Crystal & Symmetry & System & Method & Remark & Result & experiment \\
\hline
monoclinic ordered WGe0.5Si1.5 & #10 & - & LDA & - & density of states N(E) averaged over approximately EF ± 0.4 eV 0.165 states/eV per atom & - \\
orthorhombic ordered TaAs0.5P0.5 & #44 & - & LDA & - & minimum optical phonon frequency ω_min at the Γ point (imaginary modes negative) 133.3 cm^-1 & - \\
InB3P2Sb2 & R3m & (11-20) surface, 7.4 Å film & GGA-PBE & - & ionisation energy 4.94 eV & - \\
monoclinic GeO3Zn & #15 & - & GGA-PBEsol & - & calculated E_gap 1.83 eV & - \\
trigonal Se8SnTi3 & #164 & freestanding sheet, 2L & PBE+D3(BJ) & doubtful & density of states N(E) averaged over approximately EF ± 0.2 eV 0.209 states/eV per atom & - \\
monoclinic Se3TeTiZr & #6 & neutral antisite Zr on the Ti sublattice, pure-element reservoirs, 24-atom supercell & SevenNet-0 (machine-learned potential) & doubtful: it includes the strain energy of another functional's geometry & formation energy -0.29 eV & - \\
rhombohedral CrW4 & #166 & - & GGA-PBE & - & formation enthalpy 0.06 eV per atom & - \\
trigonal NiO8Pt3 & #164 & - & r²SCAN+rVV10 & doubtful: it includes the strain energy of another functional's geometry & excess enthalpy over a mechanical mixture of P-3m1 NiO2 and P-3m1 PtO2 21.07 meV atom⁻¹ & - \\
(100) B31 MnP surface & - & 5.2 Å thin film & GGA-PBE & - & electron work function 4.83 eV & - \\
tetragonal Al3CuRu & #107 & Pb substituting for Al (next to 2 Al, 4 Cu and 4 Ru), 1 of 15 replaced & GGA-PBE & - & unit cell dimension a 3.217 Å; c-axis length 14.00 Å; average bond length at the dopant site (10 nearest neighbors) 2.843 Å; ΔV/V (per-atom volumes) 3.909 % & - \\
B2 CoFe & #221 & - & GGA-PBEsol & - & density of states N(E) averaged over approximately EF ± 0.2 eV 0.677 states/eV per atom; average Fermi velocity 4.009 10⁵ m/s; DOS spin polarization near EF -55.24 %; max. atomic spin moment ms 2.766 Bohr magnetons & ordered moment 3.05 μB (ordered CsCl type, for Fe, approximate) \\
Bi2Sb2STe5 & Pm & - & r²SCAN+D3(BJ) & - & harmonic average of the effective mass of holes over crystal directions 0.102 m_e & - \\
(001) monoclinic HfO4Sn surface & #14 & 5.3 Å thin film & PBE0@PBE & - & electron affinity χ 3.52 eV & - \\
rhombohedral Cd2Se2Te3Zn3 & #160 & - & GGA-PBE & - & minimum optical phonon frequency ω_min at the Γ point (imaginary modes negative) 22.57 cm^-1 & - \\
trigonal Mo3SeTe7W & #156 & neutral vacant Te site (site 1 of 7), pure-element reservoirs, 36-atom supercell & optB86b-vdW & doubtful: it includes the strain energy of another functional's geometry & formation energy 2.31 eV & - \\
trigonal Cd3SeTe2 & #156 & - & PBE0@PBE & - & calculated maximum gap around the Fermi energy 1.604 eV; calculated ε(lowest unoccupied) − ε(highest occupied) 1.604 eV & - \\
ordered InSe0.5S0.5 & - & freestanding sheet & GGA-PBEsol & doubtful & electron affinity χ 4.52 eV & - \\
Zr2SnSiO8 & I-4m2 & - & GGA-PBE & - & volume 12.4 Å³ per atom & - \\
La2Co3 & Cmce & (110) surface, 4.3 Å film & GGA-PBEsol & - & electron work function 2.26 eV & - \\
LaFeSi & P4/nmm & - & PW91 & doubtful: it includes the strain energy of another functional's geometry & formation enthalpy -0.50 eV per atom & - \\
orthorhombic CZr & #71 & - & SevenNet-0 (machine-learned potential) & - & volume 13.2 Å³ per atom & CZr (Fm-3m): volume 12.98 Å³/atom (298 K, diffraction) \\
ringwoodite (Mg2O4Si) & - & - & r²SCAN & - & polycrystalline P-wave velocity 10.18 km s⁻¹; polycrystalline transverse sound velocity 6.063 km s⁻¹; ΘD (elastic) 949.6 K & longitudinal speed of sound 9.86 km/s (polycrystal, ultrasonic interferometry), transverse speed of sound 5.78 km/s (ringwoodite, 298 K), Debye temperature 1019 K (spinel (γ), 350 to 700 K, calorimetric, mean over 350-700 K, from heat capacity) \\
monoclinic Ge2N6SiZn3 & #12 & - & LDA & - & volume 9.0 Å³ per atom & - \\
(100) tetragonal CoCuNiRu surface & #119 & 7.1 Å thin film & r²SCAN & - & density of states N(E) averaged over approximately EF ± 0.2 eV 1.458 states/eV per atom & - \\
monoclinic Al2ScSi2Ta & #5 & - & SCAN & - & density of states N(E) averaged over approximately EF ± 0.4 eV 0.619 states/eV per atom & - \\
hexagonal BSi2Ti6 & #189 & - & GGA-PBEsol & - & unit cell dimension a 6.728 Å; c-axis length 3.279 Å; ρ_calc 4.576 g/cm3; average nearest-neighbour interatomic distance 2.479 Å; average distance d_avg from Ti to the 2 nearest atoms 2.463 Å & a = 6.803, c = 3.337 Å (polycrystal, 295 K, X-ray diffraction) \\
trigonal GaIn2P2Sb & #156 & neutral antisite Sb on the Ga sublattice (next to 1 P and 3 Sb), cell size N_atoms = 36 & GGA-PBEsol & - & mean radial displacement of the defect's first coordination shell (positive outward) 0.345 Å; largest atomic shift in the host crystal 1.208 Å & - \\
1T-Te2V & - & freestanding sheet, 3L & LDA & doubtful & electron work function 4.94 eV & Te2V (P-3m1): work function 4.7 eV (film, 1 layer, (001) face, 300 K, synchrotron photoemission) \\
trigonal AlAs3GaIn & #156 & - & PBE+D3(BJ) & doubtful: it includes the strain energy of another functional's geometry & formation enthalpy -0.28 eV per atom & - \\
(10-10) hexagonal BRh surface & - & 11.6 Å thin film & GGA-PBEsol & - & calculated E_gap 0.00 eV & - \\
orthorhombic ordered Sc0.75In0.25N & #65 & - & optB88-vdW & - & formation enthalpy -1.82 eV per atom & - \\
Mg4SiGe & R-3m & (11-20) surface, 6.8 Å film & GGA-PBE & - & electron work function 4.10 eV & - \\